With r²SCAN, we obtain for zinc-blende CdTe [F-43m] (on the lattice of HgTe) a calculated bandgap energy of 1.14 eV. Experimentally, unstrained CdTe (zinc blende, F-43m) has a band gap of 1.5 eV.
Calculations on a sheet of ordered MoSe0.5S1.5 (uniaxial strain εxx = +0.8%, x ∥ shortest lattice vector) with HSE06@PBE yield a calculated bandgap energy of 2.21 eV.
Calculations on Rb4PtPdC4 [P-3m1] (ε_biax = +3% in the (0001) plane) with PBE0@PBE yield a calculated bandgap energy of 2.90 eV.
With AM05, we obtain for Be [P4_2/mnm] a calculated bandgap energy of 0.00 eV. Measurements on Be (P63/mmc) find a band gap of 0 eV (a metal, no gap).